Calculated properties

[HSE06] Ba2Sr3O(O2)4 (C2, no. 5): computed band gap = 4.44 eV
[r2SCAN] Mn2NbGa (Cmcm, no. 63), (221) facet: surface energy = 1.85 J/m2
[r2SCAN] AcAl2 (Fd-3m, no. 227), (110) facet: surface energy = 1.00 J/m2
[r2SCAN] TlBa2LaHf4O12 (Pm, no. 6): hole self-trapping energy = 0.30 eV, depth of the self-trapped hole's level = 1.11 eV
[r2SCAN+rVV10] Li8PbHg4Sn3Te16 (P-4, no. 81): bulk modulus = 27 GPa
[r2SCAN+rVV10] Mg2Tc(BF4)6 (R-3, no. 148): volume = 11.6 Å³/atom
[r2SCAN+rVV10] Zn2NiWRe2O14 (P-31c, no. 163): bulk modulus = 63 GPa
[RPBE] Ni3GaSb (P-6m2, no. 187), (0001) facet: adsorption energy of COOH by RPBE = -0.91 eV, adsorption energy of HCOO by RPBE = -1.76 eV, adsorption energy of COOH less that of HCOO by RPBE = 0.85 eV
[r2SCAN+rVV10] GdNb2O6 (P-1, no. 2): density = 5.94 g/cm³, energy above competing phases = 102 meV/atom, cohesive energy = 7.04 eV/atom
[r2SCAN] La4PdCu2Si3HCl (R3m) (remark: the magnetic order is undecided): net magnetic moment = 0.07 μB/atom
[r2SCAN+rVV10] Mg2SiSb2Te (I-4m2, no. 119): shear modulus = 16 GPa, Young's modulus = 44 GPa
[r2SCAN] Ti4V2Ga2Ge4C3 (C2/c, no. 15), (001) facet: surface energy = 1.45 J/m2
[HSE06] Na2BiSbSe4 (Imma, no. 74): computed least direct gap = 1.84 eV
[r2SCAN+rVV10] BiGaS3 (Ama2, no. 40): density = 4.88 g/cm³, energy above competing phases = 43 meV/atom, cohesive energy = 3.55 eV/atom
[HSE06] YUO4 (I4_1/amd, no. 141): computed least direct gap = 2.71 eV
[r2SCAN, averaged at 300 K, over all directions] Zn2SiO4-II: mean hole mass = 5.18 mₑ
[r2SCAN+rVV10] ordered Cd1.5Zn3.5Cl8 (Pm, no. 6), V(Cd)^0: change of the net moment by a vacancy = 0.00 μB
[r2SCAN+rVV10] CsHf10Te4 (P4/mmm, no. 123): density = 9.73 g/cm³, energy above competing phases = 21 meV/atom, cohesive energy = 5.70 eV/atom, states at Fermi level = 0.57 per eV per atom
[r2SCAN+rVV10] Sc2VO5 (Cmc21): bulk modulus = 175 GPa
[PBEsol] Al3GeP2 (I-4m2, no. 119): volume = 21.4 Å³/atom
[r2SCAN] W2ReRh3 (Pmma, no. 51): density = 16.57 g/cm³, energy above competing phases = 35 meV/atom, cohesive energy = 6.81 eV/atom, states at Fermi level = 0.55 per eV per atom
[r2SCAN] Ru2GaGe (P4/mmm, no. 123): volume = 13.5 Å³/atom
[r2SCAN+U] CuNiVO4 (P4_122, no. 91): volume = 10.2 Å³/atom
[r2SCAN] Er20Ru5RhPt54 (I4, no. 79): formation energy = -1.05 eV/atom
[the study of doping limits (r2SCAN+rVV10, against HSE06's band edges)] ordered Cd0.25Zn0.75SnN2 (P-4m2, no. 115): p-type doping limit above the valence-band top = 1.43 eV, n-type doping limit below the conduction-band bottom = -1.61 eV
[DD-r2SCANH with spin-orbit coupling] Bi2Ti2O7 (Fd-3m, no. 227): computed band gap = 3.54 eV; vs observed: band gap = 3.0 eV
[r2SCAN] TbPdTl (P-62m): bulk modulus = 93 GPa
[r2SCAN] Mg5Zn11O(OH)15F15 (P1): volume = 9.1 Å³/atom
[r2SCAN] Mg4Re25 (I-43m): bulk modulus = 307 GPa
[r2SCAN] CeTh7O16 (C2/m, no. 12): bulk modulus = 198 GPa
[r2SCAN] Heusler Rh2MnGe (Fm-3m, no. 225): largest atomic moment = 3.87 μB, magnetisation = 1.06 T, size of the spin polarisation at Fermi level = 83 %, lead of parallel spins over the best other order = 144 meV per magnetic atom; vs observed: saturation moment per atom = 1.155 μB (saturation magnetisation)
[r2SCAN+rVV10] NaAlS2 (P-4m2, no. 115), face: (0 0 1): mean surface energy of the equilibrium shape = 0.49 J/m², flatness of the equilibrium shape = 1.11, elongation of the equilibrium shape = 1, sphericity of the equilibrium shape = 0.90, formation energy of a 5 nm particle = -1.250 eV per atom, share of the equilibrium shape on {001} = 30 %